Calculations on the (010) surface of Nb2AsP (Imm2) (3.4 Å film) with DFT (LDA) (remark: doubtful: it includes the strain energy of another functional's geometry) yield a surface energy per unit area of 2.27 J/m².
Calculations on SrBiO2Br (Cmcm) with SevenNet-l3i5 (machine-learned potential) yield a heat of formation of -1.98 eV atom⁻¹.
Calculations on TiTaGe2Si2 (C2) with DFT-r2SCAN yield a lattice parameter a of 4.898 Å, a lattice parameter b of 8.492 Å, a unit cell dimension c of 4.981 Å, a density of 7.905 g/cm3, a mean nearest-neighbour distance of 2.575 Å and a lattice parameter β (conventional cell) of 119.2 degrees.
With DFT-PBE, we obtain for Te incorporated on the Cl sublattice (Te_Cl) (site 3 of 4) in NaAgCl2 (P2/m) (site fraction 1/12) a lattice parameter a of 7.248 Å, a lattice parameter b of 3.923 Å, a unit cell dimension c of 10.03 Å, an average nearest-neighbor distance at the 6-coordinate dopant site of 2.909 Å and a relative change in volume per atom of 5.142 %.
With DFT-r2SCAN, we obtain for a neutral Sc monovacancy (V_Sc) (site 1 of 2) in GaSc3O6 (R-3) (supercell size: 40 atoms) a mean radial shift ⟨Δr⟩ of the defect's first neighbours (negative if inward) of 0.100 Å and a largest displacement of a host atom of 0.289 Å.
Calculations on a neutral Al-on-P antisite (Al_P) in ordered AlP0.25As0.75 (Pmm2) ((001) biaxial strain ε = -2.4%, 32-atom cell, relative to the pure elements) with DFT (LDA) (remark: doubtful: it includes the strain energy of another functional's geometry) yield an E_f of 4.12 eV.
With optB86b-vdW, we obtain for CsCl-type FeAl(110) surface (d_slab = 6.1 Å) a total magnetic moment per atom of 0.79 μB/atom.
Calculations on the (11-20) surface of CuPt-ordered GaAlAs2 (R3m) (4.0 Å film) with DFT (LDA) yield an ionization potential of 5.54 eV.
Calculations on the (110) surface of Mn2IrAu (P4/mmm) (7.9 Å film) with DFT-PBEsol (remark: not the ground state) yield a mean nearest-neighbour distance of 2.616 Å, a separation of the film's two opposite outermost atomic planes of 6.242 Å and a closest atom–atom distance of 2.519 Å.
Calculations on high-temperature tetragonal NbPO5 with DFT-PBEsol yield a mean atomic volume of 12.0 Å³/atom. In experiments on NbPO5 (P4/n), the volume is 11.97 Å³/atom (298 K, diffraction).
With revTPSS, we obtain for Mn3Si (Fm-3m) a max. atomic spin moment ms of 1.678 μB. Experimentally, it has an ordered moment of 2 μB (Heusler type, for Mn, Mn I site, approximate).
Calculations on the (010) surface of In2GaAs3 (Cc) (19.0 Å film) with DFT-PBEsol yield a calculated energy gap of 0.45 eV.
Calculations on a neutral Si vacancy (site 2 of 3) in open-framework Si (Si24) (Cmcm) (36-atom cell, from the pure elements) with EDIP (force field) yield an E_f of 3.16 eV.
Calculations on CaAg(001) surface (Cmcm) (d_slab = 18.3 Å) with DFT-r2SCAN yield a density of states within about 0.2 eV of the Fermi energy of 0.549 states/eV per atom.
Calculations on WRh3(0001) surface (P6_3/mmc) (d_slab = 8.7 Å) with DFT (LDA) (remark: doubtful: it includes the strain energy of another functional's geometry) yield a surface energy per unit area of 2.99 J/m².
With PET-OMat-S (machine-learned potential), we obtain for Ga incorporated on the Cd sublattice (Ga_Cd) in SrCd2PAs (P4mm) (site fraction 1/12) an energy of substitution of 0.06 eV.
Calculations on a 2D sheet of Sn2GeSe6 with DFT (LDA) (remark: doubtful: it includes the strain energy of another functional's geometry) yield a heat of formation of -0.19 eV atom⁻¹.
With HSE06@PBE, we obtain for a film, in (010) orientation, of BaSnS2 (roughly 12 Å in thickness, outermost Ba sites occupied by Sr) a calculated Eg^dir of 2.432 eV.
With SevenNet-l3i5 (machine-learned potential), we obtain for HfWO5 (Pm) a mean atomic volume of 14.3 Å³/atom.
With DFT-r2SCAN, we obtain for a neutral Sn monovacancy (V_Sn) (next to 3 S and 3 Te) in Sn3STe2 (P-3m1) (24 atoms per supercell, pure elements as reference) (remark: doubtful) an E_f of 0.05 eV.
With DFT-PBEsol, we obtain for a neutral C monovacancy (V_C) (site 2 of 3) in Ge2PbC3 (P3m1) (supercell size: 24 atoms) a density of states within about 0.4 eV of the Fermi energy of 0.209 states/eV per atom.
With DFT (LDA), we obtain for ordered Hg0.5Zn0.5S(11-20) surface (P3m1) (d_slab = 3.9 Å) (remark: doubtful: it includes the strain energy of another functional's geometry) a surface energy per unit area of 0.46 J/m².
Calculations on a neutral C monovacancy (V_C) (next to 3 Si and 1 Ti) in TiSiC2 (P6_3mc) (supercell size: 32 atoms) with DFT-PBE yield a mean radial shift ⟨Δr⟩ of the defect's first neighbours (negative if inward) of -0.040 Å and a largest displacement of a host atom of 0.288 Å.
With HSE06@PBE, we obtain for a sheet of 4H-SnS2 (P63mc) (4 layers) a calculated Eg^dir of 2.316 eV. Experiment gives bulk SnS2 (P-3m1) a smallest direct gap of 2.88 eV (optical measurement).